When hexagonal close-packed lanthanum (-0.8% equibiaxial strain in (0001)) is calculated with r2SCAN (remark: without LO-TO splitting), the highest Γ-point phonon frequency is 60 cm-1. Experiment gives GaSb (F-43m) a highest zone-centre phonon of 226 cm⁻¹ (by Raman scattering, on a bulk sample). When tetragonal gallium antimonide (GaSb) (space group P4/mmm, No. 123) (1.5 GPa) is calculated with PBEsol (remark: without LO-TO splitting), the highest Γ-point phonon frequency is 114 cm-1.